[DFT (LDA)] In₃Se₂ (C2/m, #12): density of states N(E) averaged over approximately E_F ± 0.4 eV = 0.314 states/eV per atom
[hybrid DFT (HSE06)] MgScMoO₄ (Imma, #74): density of states N(E) averaged over approximately E_F ± 0.4 eV = 0.238 states/eV per atom
[MACE-MPA-0 (machine-learned potential)] Gd₃ScS (Pm-3m, #221): lowest optical phonon frequency at Γ (imaginary shown as negative) = 39.16 cm^-1
[hybrid DFT (HSE06)] CdHfO3 (R-3): calculated energy band gap = 4.40 eV
[DFT (r2SCAN)] TiN (R3m, #160): volume = 9.6 Å³ per atom [experimental value: TiN (Fm-3m): volume 9.49 Å³/atom (diffraction)]
[DFT (r2SCAN)] HgSb₂Se₂Cl₂ (C2/m, #12) (remark: doubtful): mean high-frequency relative permittivity = 7.994, long-wavelength refractive index n_∞ averaged over polarisation directions = 2.827
[SCAN] KIrS₂ (R3m, #160), under uniaxial strain of -1.5% in the [0001] direction: volume = 19.7 Å³ per atom
[hybrid DFT (HSE06)] RhAg₅ (P4/mmm, #123): lowest optical phonon frequency at Γ (imaginary shown as negative) = 50.07 cm^-1
[hybrid DFT (HSE06)] Co2PbGe2 (P-3m1): calculated energy band gap = 0.00 eV
[DFT (PBEsol)] InGa3Al4P8 (R3m): CBM effective mass = 0.36 m0
[DFT (r2SCAN)] ordered Cd₀.₄Hg₀.₄Zn₀.₂S (R3m, #160), -0.75% biaxial strain parallel to (0001) (remark: without LO-TO splitting): maximum zone-center phonon frequency (no LO-TO splitting) = 326 cm^-1
[DFT (PBEsol)] HfZr₂PtS₈ (C2/m, #12): bulk modulus = 42 GPa
[optB86b-vdW] Al₄BAs₅ (R3m, #160): CBM effective mass = 0.10 m0
[PET-OMAD-S (machine-learned potential)] Ca₄Pd₄ZnAg (C2/m, #12): shear modulus (VRH average) = 27.92 GPa, Young's modulus (Voigt–Reuss–Hill average) = 73.80 GPa, Γ-point frequency of the computational cell's topmost phonon branch = 224.6 cm^-1, mixing energy relative to Ca₂Pd₂Zn and Ca₂Pd₂Ag in the Immm structure = -5.520 meV atom⁻¹, VRH Poisson's ratio = 0.322, longitudinal sound velocity v_l (polycrystalline) = 4.196 km s⁻¹
[PET-MAD-S 1.6 (machine-learned potential)] CsNaZrF6 (P312): bulk modulus = 23 GPa
[DFT (r2SCAN)] Ca₂Mg₂AsTe₂Cl (Imm2, #44): calculated minimum vertical band gap = 1.879 eV
[BLYP] ordered Sr₀.₅Ca₀.₅Ir₂Ge₂ (Cmmm, #65): volume = 20.1 Å³ per atom
[r²SCAN+D3(BJ)] NbTe₂ (P6₃/mmc, #194): lowest optical phonon frequency at Γ (imaginary shown as negative) = 18.17 cm^-1
[DFT (PBEsol)] ordered Ge₀.₆₂₅Si₀.₃₇₅ (P-43m, #215): lowest optical phonon frequency at Γ (imaginary shown as negative) = 82.09 cm^-1
[M06-2X] hexagonal LiIO₃: calculated energy band gap = 8.43 eV [experimental value: band gap 4.43 eV (experimental indirect gap at room temperature)]
[DFT (LDA)] Ag₃Ga (P-6m2, #187): density of states N(E) averaged over approximately E_F ± 0.2 eV = 0.231 states/eV per atom, average v_F = 10.55 10⁵ m/s
[PBEsol+D3] ordered Zn₀.₇₅Cd₀.₂₅S₀.₂₅Te₀.₇₅ (Cm, #8): CBM effective mass = 0.10 m0
[TM] Mn₃Mo (Immm, #71), -2.4% biaxial strain parallel to (001): magnetic moment per atom = 0.83 μ_B/atom
[MACE-MPA-0 (machine-learned potential)] NbAuB (P-62m, #189): volume = 13.4 Å³ per atom
[DFT (PBEsol)] In₃BiTa₄O₁₆ (P1, #1): heat of formation = -2.34 eV atom⁻¹
[DFT (PBEsol)] B₃N₂P (C222, #21): volume = 7.7 Å³ per atom
[SevenNet-0 (machine-learned potential)] RhIn₂ (P4/mmm, #123): C44 = 11.97 GPa, VRH Poisson's ratio = 0.407, longitudinal sound velocity v_l (polycrystalline) = 3.679 km s⁻¹, speed of sound (shear waves, polycrystal) = 1.459 km s⁻¹, θ_D^el = 176.3 K
[hybrid DFT (HSE06)] MnPd₂Ga (Fm-3m, #225): volume = 14.9 Å³ per atom
[DFT (r2SCAN)] Pb₂Sn₃HgSe₆ (Cm, #8), same cell size and shape as Pb₂Sn₃HgS₆: average nearest-neighbor distance = 2.771 Å, average nearest-neighbor distance at the 6-coordinate Se site = 2.974 Å
[DFT (PBEsol)] BeZnGe₂As₄ (I-4, #82), applied [100]–[001] shear of +6.75% (remark: without LO-TO splitting): maximum zone-center phonon frequency (no LO-TO splitting) = 531 cm^-1
[PBEsol+SOC] FeNi₃ (I4/mmm, #139), same cell size and shape as FePd₃: density of states N(E) averaged over approximately E_F ± 0.2 eV = 1.312 states/eV per atom, maximum spin magnetic moment on a single atom = 3.113 μ_B, magnitude of the largest atomic orbital magnetic moment = 0.080 μ_B [experimental value: unstrained FeNi3 (Cu3Au type, Pm-3m): ordered moment 2.97 μB (for Fe, ordered, neutron diffraction)]
[DFT (PBEsol)] Ga2Al2As3Sb (R3m): bulk modulus = 65 GPa